DFT results

| Crystal | Symmetry | System | Theory | Volume [Å³ per atom] | lab value |
|---|---|---|---|---|---|
| rubidium lanthanum oxide RbLaO2 | R-3m, #166 | P = 7.5 GPa | DFT (PBEsol) | 17.7 | RbLaO2 (R-3m) at ambient pressure: volume = 19.82 Å³/atom (diffraction) |
| Pb | Fm-3m, #225 | - | AM05 | 31.0 | volume = 30.32 Å³/atom (diffraction) |
| sphalerite (ZnS) | - | ε_biax = -2% in the (001) plane | MACE-MPA-0 (machine-learned potential) | 19.9 | unstrained ZnS (F-43m): volume = 19.84 Å³/atom (diffraction) |
| hexagonal MoP | - | ε_biax = +3% in the (10-10) plane | DFT (PBEsol) | 14.6 | unstrained MoP (P-6m2): volume = 14.35 Å³/atom (diffraction) |
| YScAlN3 | P3m1 | - | PET-OMat-S+D3(BJ) (machine-learned potential) | 11.2 | - |
| Pb2MgS2Se | P-3m1, #164 | - | rev-vdW-DF2 | 25.0 | - |
| KBiS2 | R-3m | - | DFT (PBEsol) | 26.6 | volume = 27.18 Å³/atom (293 K, diffraction) |
| alpha-Cr | - | P = 4 GPa | PET-OMAD-S (machine-learned potential) | 10.9 | Cr (Im-3m) at ambient pressure: volume = 11.99 Å³/atom (diffraction) |
| GaAl2P2As | I-4m2, #119 | - | DFT (PBEsol) | 21.1 | - |
| gold sulfide Au2S | Pn-3m, #224 | - | r2SCAN meta-GGA | 24.5 | volume = 21.09 Å³/atom (diffraction) |
| cuprite (Cu2O) | - | ε_biax = -0.5% in the (001) plane | rigid-ion Morse (force field) | 13.0 | unstrained Cu2O (Pn-3m): volume = 12.97 Å³/atom (diffraction) |
| SrCd | Pm-3m | - | MACE-MPA-0 (machine-learned potential) | 33.9 | volume = 32.07 Å³/atom (diffraction) |
| TiSiC2 | P3m1, #156 | ε_[1-100] = +2%, uniaxial | r2SCAN meta-GGA | 11.8 | - |
| cesium sodium bismuth chloride Cs2NaBiCl6 | Fm-3m, #225 | - | PET-OMat-S (machine-learned potential) | 33.8 | volume = 31.87 Å³/atom (298 K, diffraction) |
| rocksalt LaP | - | P = 2 GPa | DFT (PBEsol) | 26.0 | LaP (Fm-3m) at ambient pressure: volume = 27.34 Å³/atom (diffraction) |
| TaSiC2 | R3m | - | PET-OMat-S (machine-learned potential) | 12.4 | - |